formula & space group & system & method & remark & result & observed \\
\hline
MgPb2TeO6 & Fm-3m & - & SevenNet-l3i5 (machine-learned potential) & - & formation energy -1.45 eV per atom & - \\
hexagonal CdSnTe$_2$ & P-6m2, #187 & - & rev-vdW-DF2 & - & density of states within about 0.2 eV of the Fermi level 0.270 states/eV per atom & - \\
monoclinic AlIn$_3$B$_2$N$_6$ & Cm, #8 & at 10 GPa & GGA-PBEsol & - & hole mass (harmonic mean over directions) 0.464 m_e & - \\
KMgSb & P4/nmm & on the lattice of KMgBi & PW91 & - & bulk modulus 17 GPa & - \\
orthorhombic HfTa$_4$C$_5$ (tetratantalum hafnium pentacarbide) & Immm, #71 & +1% uniaxial deformation along [001], cell otherwise fixed & r2SCAN meta-GGA & - & mean distance to the nearest neighbour 2.244 Å; shortest distance from C to its first shell of neighbours 2.239 Å; longest distance from C to its first shell of neighbours 2.287 Å & - \\
zinc-blende boron phosphide & F-43m, #216 & -1.5% biaxial strain parallel to (001) & DFT-LDA & - & calculated band gap 1.01 eV & unstrained BP (adamantine, F-43m): band gap = 2.0 eV (300 K) \\
monoclinic Co$_2$PdPtSi$_4$ & Pm, #6 & - & GGA-PBE & - & shortest distance from Pt to its first shell of neighbours 2.436 Å; longest distance from Pt to its first shell of neighbours 2.936 Å & - \\
trigonal LiCaAlF$_6$ (LiCAF) & P-31m, #162 & - & vdW-DF2 & doubtful: it includes the strain energy of another functional's geometry & formation energy -3.63 eV per atom & - \\
Ga4Se3S & P3m1 & +2% uniaxial strain along [1-100], other dimensions held & PBEsol+D3(BJ) & - & hole mass (harmonic mean over directions) 0.215 m_e & - \\
orthorhombic Ni$_2$PtFe & Pmma, #51 & uniaxial strain ∥ [100]: -1.2% & RPBE & - & density of states within about 0.2 eV of the Fermi level 0.726 states/eV per atom; spin polarisation near the Fermi level -55.61 %; largest spin moment on one atom 2.975 μB & - \\
AlGaAs2 & P3m1 & - & GGA-PBE & doubtful & static dielectric constant 14.0 & - \\
cubic NiCoSi & F-43m, #216 & using the PtNiSi cell parameters & GGA-PBEsol & - & net magnetic moment 0.61 μB per atom & - \\
trigonal SnVS$_4$ & P-3m1, #164 & - & PBE+D3(BJ) & - & formation energy -0.65 eV per atom & - \\
rhombohedral ordered CdS$_{0.5}$Se$_{0.5}$ & R3m, #160 & - & HSE06@PBE & - & calculated band gap 1.52 eV & - \\
rhombohedral antimony & - & - & r2SCAN meta-GGA & - & volume 31.5 Å³ per atom & volume = 30.20 Å³/atom (diffraction) \\
tetragonal Ag$_4$ScMg$_3$ & P4/mmm, #123 & P4/mmm configuration, 33% heteroatomic pairs & GGA-PBE & - & density of states within about 0.4 eV of the Fermi level 0.442 states/eV per atom; energy relative to the Im-3m order -43.82 meV/atom & - \\
rhombohedral SnAlLi$_5$Ag & R3m, #160 & uniaxial strain ∥ [0001]: -2.4% & revPBE+D3(BJ) & - & calculated band gap 0.00 eV & - \\
monoclinic Al$_4$Ni$_3$ & C2/m, #12 & -1.2% biaxial strain parallel to (100) & EAM (force field) & - & energy relative to the unstrained cell 2.460 meV/atom; mean in-plane stress, positive in tension -2.415 GPa & - \\
monoclinic ordered Hf$_{0.5}$Ti$_{0.5}$Si & P2$_1$/m, #11 & - & GGA-PBEsol & - & lattice constant a 5.099 Å; lattice constant b 3.684 Å; lattice constant c 6.675 Å; density 7.485 g/cm³; mean distance to the nearest neighbour 2.516 Å; β of the conventional cell 91.04 ° & - \\
RuPdSi4 & R-3m & +0.5% biaxial strain in the (0001) plane & GGA-PBE & - & strain normal to the (0001) plane -0.600 % & - \\
CdHgBr2I2 & P-4m2 & +1.5% biaxial strain in the (001) plane & PBE+D3(BJ) & without LO-TO splitting & highest zone-center phonon frequency 165 cm⁻¹ & - \\
orthorhombic AlGa$_2$As$_3$ & Imm2, #44 & +1.5% biaxial strain parallel to (001), zero out-of-plane strain & HSE06@PBE & - & calculated smallest direct gap 1.390 eV & - \\
orthorhombic GeSi$_2$O$_6$ & C222, #21 & uniaxial strain ∥ [100]: +2% & HSE06+D3(BJ) & - & calculated smallest direct gap 6.253 eV & - \\
trigonal Ga$_3$InTe$_2$Se$_2$ & P3m1, #156 & uniaxial strain ∥ [0001]: +2% & HSE06@PBE & - & calculated smallest direct gap 0.537 eV & - \\